Simulation summary

formula  symmetry  theory  bulk elastic modulus [GPa]  observed
CuAl2PN4  I-4  r2SCAN meta-GGA  223  -
scandium digermanide  Cmcm  r2SCAN meta-GGA  86  -
Sr2Y2HfCO2N2  I4/mmm  r2SCAN meta-GGA  132  -
Ir19Al17Si25  Cm  r2SCAN meta-GGA  184  -
AgIn3TeSe4  P1  r2SCAN+rVV10  35  -
nickel monosilicide  P6/mmm  r2SCAN meta-GGA  182  NiSi (Pnma): bulk modulus 165 GPa (powder, 300 K, synchrotron X-ray diffraction in a diamond anvil cell)
BaCu3Al2  Cmcm  r2SCAN meta-GGA  70  -
HgMo2Te4  P-6m2  r2SCAN+rVV10  36  -
Sc10C5Sb4HF  P3m1  r2SCAN meta-GGA  110  -
RuIr3O8  Immm  r2SCAN meta-GGA  289  -
Pt2Tl3Sn  Pn-3m  r2SCAN meta-GGA  79  -
Ir5Be3Si2  I4/m  r2SCAN meta-GGA  294  -
SiTeS  P21/c  r2SCAN+D4  13  -
VO(AsO4)  P4/n  r2SCAN+rVV10  53  -
La2Au2Al  Immm  r2SCAN meta-GGA  76  -
KLiBaCaH6  F-43m  r2SCAN meta-GGA  28  -
Ti3NbN4  Cmmm  r2SCAN meta-GGA  304  -
La2CuGa3  P6/mmm  r2SCAN meta-GGA  71  -
Hg9Se  P-1  r2SCAN+rVV10  36  -
HgMnAs4O12  P-31m  r2SCAN+U  150  -
B2ONF  Cmcm  r2SCAN+rVV10  51  -
Sr16Bi7PdPtSc7O48  P-1  r2SCAN meta-GGA  143  -
Zr2N2Te  P63/mmc  r2SCAN+rVV10  145  -
aluminum vanadate  I-43d  r2SCAN meta-GGA  56  -